Crystal	Symmetry	System	Theory	Remark	Result	measured
zinc telluride	-	Rh incorporated on the Zn sublattice, 1 in 16	HSE06 hybrid DFT	doubtful	theoretical max. energy gap near EF 1.141 eV	undoped ZnTe (F-43m): band gap = 2.39 eV (2 K)
Sr₃Ga₄	Immm	(010) surface, 11.8 Å film	GAM	-	DOS near EF (about ±0.2 eV) 0.814 states/eV per atom	-
γ-magnesium orthogermanate	-	-	AM05	doubtful: it includes the strain energy of another functional's geometry	formation energy -2.3 eV atom⁻¹	-
CoCuInBi	Pmc2₁	(010) surface, 5.5 Å film	r2SCAN meta-GGA	-	net magnetization 0.3 Bohr magnetons per atom	-
ScInAl2N4	C2/m	Pb substituting for Al, 1 in 8	r²SCAN+rVV10	-	total magnetization of the cell 0.998 μB; maximum atom-resolved spin moment 0.189 μB	-
Ta₂Ti₃C₅	Immm	-	PET-OMat-S (machine-learned potential)	-	VRH shear modulus G 181.6 GPa; Hill-averaged Young's modulus 446.0 GPa; isotropic Poisson ratio (VRH) 0.228; longitudinal wave speed cL in a polycrystal 7.639 km/s; polycrystalline transverse sound velocity 4.535 km/s; Debye temperature (elastic) 679.9 K	-
wolframite-type magnesium molybdate	P2/c	(110) surface, 3.6 Å film	r²SCAN+rVV10	-	ionisation energy 7.3 eV	-
La₄Cu₂O	I4/mmm	-	GGA-PBEsol	-	formation energy -0.8 eV atom⁻¹	-
Y₂Ag₂Sn	P4/mbm	-	rev-vdW-DF2	-	DOS near EF (about ±0.2 eV) 0.601 states/eV per atom	-
InSb₂Se	P1̄	(010) surface, 13.9 Å film	PET-OMat-S (machine-learned potential)	-	specific surface energy 0.0 J/m^2	-
Sc₂Ga₃AlN₆	C2/m	-	GLLB-SC	-	theoretical max. energy gap near EF 3.521 eV; theoretical HOMO-LUMO gap 3.521 eV	-
Y₂Pd₃CuGa₄	P4̄m2	neutral Pd-site vacancy (4-fold site), 30-atom cell	HSE06 hybrid DFT	-	DOS near EF (about ±0.4 eV) 0.410 states/eV per atom	-
MgMo₂O₅	Cmcm	Cl incorporated on the O sublattice (next to 1 Mg and 3 Mo), 1 in 30	r2SCAN meta-GGA	doubtful: the cells may differ in a second way, such as a distortion that only some of them made, so their differences needn't come from the stated change	atomic volume change ΔΩ/Ω0 2.057 %	-
CaY₂Cu	P4/mmm	(110) surface, 4.9 Å film	GGA-PBEsol	-	specific surface energy 0.8 J/m^2	-
Rh₃Cu	P6̄m2	(112̄0) surface, 8.0 Å film	HSE06 hybrid DFT	-	theoretical band-gap energy 0.0 eV	-
Mg₅Rh₄Pt	P4/mmm	Zn incorporated on the Pt sublattice, 1 in 4	SOGGA	-	DOS near EF (about ±0.4 eV) 0.608 states/eV per atom	-
SnSiGe2C	Cm	-	PET-OMAD-S (machine-learned potential)	-	bulk modulus B 88 GPa	-
GeSbSe	C2/m	sheet, 2 layers	PBEsol+D3(BJ)	-	E_vac − E_CBM 4.4 eV	-
AgBC4P4	P-43m	-	HSE06 hybrid DFT	-	longitudinal wave speed cL in a polycrystal 4.169 km/s; polycrystalline transverse sound velocity 1.433 km/s; Debye temperature (elastic) 160.1 K	-
Zr₃InC	C2/m	neutral Zr-site vacancy (14-fold site), 30-atom cell	HISS	-	DOS near EF (about ±0.4 eV) 0.403 states/eV per atom	-
Ni₃PdCu₈Si₄	Immm	-	r2SCAN meta-GGA	-	density 8.133 g/cm3; nearest-neighbor distance averaged over all atoms 2.414 Å; a 4.920 Å; b 7.620 Å; lattice parameter c 9.839 Å; average distance from Ni to its 12 nearest neighbors 2.525 Å	-
SrHgSn	Cmc21	La substituting for Sr, 1 in 8	r²SCAN+SOC	-	DOS near EF (about ±0.4 eV) 0.360 states/eV per atom	-
HgN₂	C2/m	-	GGA-PBEsol	-	CBM effective mass 0.16 m0	-
Ni6In2C	P4/mmm	neutral Ni vacancy (12-fold site), 36-atom cell, from the pure elements	r2SCAN meta-GGA	-	E_form 0.6 eV	-